Computed values

## ordered Si0.5Ge0.5 (P-3m1)
r2SCAN meta-GGA results
remark: without LO-TO splitting
highest phonon wavenumber at q = 0 (without LO–TO splitting): 490 cm^-1
experimental value: Si0.5Ge0.5 (diamond-type random alloy, Fd-3m): highest zone-centre phonon = 490 cm⁻¹ (film, 300 K, Raman scattering)

## AgCuIn2Te4 (I-42m), +2% biaxial strain in the (001) plane
DFT (PBEsol) results
remark: without LO-TO splitting
highest phonon wavenumber at q = 0 (without LO–TO splitting): 170 cm^-1

## MgGeN2 (R3m), +0.5% uniaxial strain along [0001]
PET-MAD-S 1.6 (machine-learned potential) results
remark: without LO-TO splitting
highest phonon wavenumber at q = 0 (without LO–TO splitting): 848 cm^-1

## Rb2H2S (C2/c), on the lattice of K2H2S
r2SCAN meta-GGA results
remark: without LO-TO splitting
highest phonon wavenumber at q = 0 (without LO–TO splitting): 4237 cm^-1